First-principles data

According to r2SCAN+rVV10, Li<sub>3</sub>Sr<sub>2</sub>Bi [R-3m, rhombohedral] has a compression modulus of 21 GPa. According to r2SCAN meta-GGA, NbPd<sub>2</sub>Pt [I-4m2, tetragonal] has a compression modulus of 237 GPa. At the r2SCAN meta-GGA level, Na<sub>2</sub>Ge<sub>2</sub>O<sub>3</sub> [I2<sub>1</sub>3, cubic] shows a compression modulus of 43 GPa. At the DFT (PBEsol) level, SmPtGe [I4<sub>1</sub>md, tetragonal] shows a compression modulus of 121 GPa. At the r2SCAN+rVV10 level, Ca<sub>2</sub>MgTeSe<sub>2</sub> [Immm, orthorhombic] shows a compression modulus of 52 GPa. At the r2SCAN meta-GGA level, CsLaAu<sub>2</sub>Sb<sub>2</sub> [P6<sub>3</sub>/mmc, hexagonal] shows a compression modulus of 41 GPa. At the r2SCAN meta-GGA level, RuIr<sub>2</sub>Zn<sub>9</sub> [P6<sub>3</sub>/mmc, hexagonal] shows a compression modulus of 161 GPa. In the lab, CuAlO2 (R-3m) shows a bulk modulus of 200 GPa (high-pressure X-ray diffraction). According to r2SCAN meta-GGA, CuAlO<sub>2</sub> [I-4m2, tetragonal] has a compression modulus of 133 GPa. At the r2SCAN meta-GGA level, MgAu<sub>2</sub> [I4/mmm, tetragonal] shows a compression modulus of 108 GPa. According to r2SCAN+rVV10, Cs2TeSe2 [Cmc21] has a compression modulus of 16 GPa. At the r2SCAN meta-GGA level, Nb<sub>3</sub>Ga<sub>2</sub>B<sub>4</sub> [Immm, orthorhombic] shows a compression modulus of 209 GPa. At the r2SCAN meta-GGA level, Mg2NiIrAl [I4mm] shows a compression modulus of 95 GPa. According to r2SCAN meta-GGA, Mg<sub>2</sub>ZnN<sub>2</sub> [Ibca, orthorhombic] has a compression modulus of 129 GPa. According to r2SCAN meta-GGA, Tm<sub>2</sub>Rh<sub>3</sub>Ge<sub>5</sub> [C2/c, monoclinic] has a compression modulus of 140 GPa. Experiment gives WB (I41/amd) a bulk modulus of 381 GPa (powder, radial X-ray diffraction in a diamond anvil cell to 36 GPa). At the DFT (PBEsol) level, β-WB [Cmcm, orthorhombic] shows a compression modulus of 361 GPa. According to r2SCAN meta-GGA, Ba<sub>3</sub>O<sub>2</sub>(O<sub>2</sub>) [I4/mmm, tetragonal] has a compression modulus of 66 GPa. According to r2SCAN+U, V7O8 [Cm] has a compression modulus of 163 GPa. According to r2SCAN meta-GGA, YIn7O12 [R-3] has a compression modulus of 171 GPa. At the r2SCAN+rVV10 level, AsTe<sub>3</sub> [P-1, triclinic] shows a compression modulus of 19 GPa. At the r2SCAN meta-GGA level, Cu2Ti5O11 [P-1] shows a compression modulus of 53 GPa. According to r2SCAN+rVV10, CsKPtTe<sub>3</sub> [P-1, triclinic] has a compression modulus of 17 GPa. At the r2SCAN+rVV10 level, Ag<sub>8</sub>Cd<sub>3</sub>MnSn<sub>3</sub>SiTe<sub>12</sub>S<sub>4</sub> [Pm, monoclinic] shows a compression modulus of 47 GPa. At the r2SCAN+rVV10 level, Pb<sub>2</sub>BiTe<sub>3</sub>I [R3m, rhombohedral] shows a compression modulus of 26 GPa. According to r2SCAN+U, SrV<sub>4</sub>O<sub>9</sub> [P4/n, tetragonal] has a compression modulus of 55 GPa. Experiment gives Ir (phase not stated) a bulk modulus of 355 GPa (298 K, isothermal). At the DFT (PBEsol) level, hexagonal close-packed Ir shows a compression modulus of 385 GPa. According to r2SCAN+rVV10, BaHf<sub>6</sub>N<sub>8</sub> [P2/m, monoclinic] has a compression modulus of 170 GPa. At the r2SCAN meta-GGA level, RbBa<sub>3</sub>Ir<sub>6</sub>O<sub>19</sub> [R3, rhombohedral] shows a compression modulus of 118 GPa. According to r2SCAN+rVV10, YBiO4 [P2/c] has a compression modulus of 144 GPa. At the r2SCAN+rVV10 level, BiO(HCO<sub>3</sub>) [C2/m, monoclinic] shows a compression modulus of 76 GPa. According to r2SCAN meta-GGA, LiSc8(NH)(NH2)3F20 [P1] has a compression modulus of 27 GPa. According to r2SCAN+rVV10, PbZn<sub>6</sub>In<sub>8</sub>Se<sub>20</sub> [I-4, tetragonal] has a compression modulus of 39 GPa. According to r2SCAN meta-GGA, GaSnSbO6 [Cmmm] has a compression modulus of 211 GPa.